First-principles data

When MoSi2-type Al$_{2}$Os (+1.6% equibiaxial strain in (001)) is calculated with DFT (PBE), the atomic volume is 14.4 Å^3/atom.
When HgI (I4/mmm) is measured, the volume is 35.39 Å³/atom (diffraction). We ran r2SCAN+D3(BJ) on cubic HgI [Fm-3m] (remark: doubtful) and found that its atomic volume is 33.2 Å^3/atom.
We ran DFT (PBE) on TaWSi4 [C2/m] (-1.2% biaxial strain in the (010) plane) and found that its atomic volume is 14.0 Å^3/atom.
When MgAl2SnO6 [R32] is calculated with DFT (PBE), the atomic volume is 9.8 Å^3/atom.
When Co4MgGe [P-6m2] (at 15 GPa) is calculated with DFT (PBE), the atomic volume is 11.2 Å^3/atom.
We ran GFN1-xTB (tight binding) on SnSi3 [P2/m] and found that its atomic volume is 24.0 Å^3/atom.
Measurements on unstrained Li3PO4 (Pmn21) find a volume of 9.72 Å³/atom (diffraction). We ran PET-MAD-S 1.6 (machine-learned potential) on beta-Li$_{3}$PO$_{4}$ (+1.5% equibiaxial strain in (100)) and found that its atomic volume is 9.8 Å^3/atom.
When cubic NbTiBa$_{2}$O$_{6}$ [Fm-3m] (pressure: 8 GPa) is calculated with PET-OMAD-S (machine-learned potential), the atomic volume is 12.5 Å^3/atom.
We ran optB88-vdW on hexagonal MoTiN$_{2}$ [P-6m2] and found that its atomic volume is 9.9 Å^3/atom.
When HfTaMoC3 [P-3m1] (-1.5% uniaxial strain along [11-20]) is calculated with DFT (PBEsol), the atomic volume is 11.0 Å^3/atom.
When trigonal AlInN$_{2}$ [P3m1] (+1.5% equibiaxial strain in (0001)) is calculated with SevenNet-0 (machine-learned potential), the atomic volume is 13.6 Å^3/atom.
As measured, C (P63/mmc) has a volume of 5.56 Å³/atom (diffraction). We ran DFT (PBE) on lonsdaleite (C) [P6$_{3}$/mmc] and found that its atomic volume is 5.7 Å^3/atom.
When rhombohedral V$_{3}$Sm$_{4}$B$_{6}$ [R-3m] is calculated with DFT (PBE), the atomic volume is 14.8 Å^3/atom.
When rhombohedral Al$_{2}$YLaO$_{6}$ [R32] (-1.5% equibiaxial strain in (0001)) is calculated with SevenNet-0 (machine-learned potential), the atomic volume is 10.6 Å^3/atom.
We ran MACE-MPA-0 (machine-learned potential) on Sr3Nb2SnO9 [P4/mmm] and found that its atomic volume is 13.8 Å^3/atom.
We ran PBE+D3(BJ) on orthorhombic Mo$_{3}$NbS$_{8}$ [Imm2] ([100] axis strained uniaxially by -1.6%) and found that its atomic volume is 17.3 Å^3/atom.
We ran PET-OMAD-S (machine-learned potential) on trigonal AlInSb$_{2}$ [P3m1] and found that its atomic volume is 31.7 Å^3/atom.
We ran WC on orthorhombic ZnAg$_{6}$Si [Pmm2] (+2.25% equibiaxial strain in (001)) and found that its atomic volume is 16.6 Å^3/atom.
We ran PET-OMat-S (machine-learned potential) on orthorhombic MoW$_{6}$ [Fmmm] (-2% equibiaxial strain in (010)) and found that its atomic volume is 15.7 Å^3/atom.
Experimentally, NaCoZr2F11 (C2/m) has a volume of 13.98 Å³/atom (293 K, diffraction). When NaCoZr2F11 [C2/m] is calculated with PBE+U, the atomic volume is 14.7 Å^3/atom.
We ran DFT (PBE) on cubic Cd$_{3}$ZnTe$_{4}$ [P-43m] and found that its atomic volume is 35.0 Å^3/atom.
When GeSe (Pnma) is measured, the volume is 22.57 Å³/atom (diffraction). We ran rev-vdW-DF2 on orthorhombic GeSe and found that its atomic volume is 23.6 Å^3/atom.
When trigonal Hf$_{6}$CO [P312] is calculated with DFT (PBE), the atomic volume is 17.9 Å^3/atom.
We ran DFT-LDA on tetragonal Hg$_{3}$S$_{2}$Se [I-4m2] and found that its atomic volume is 25.9 Å^3/atom.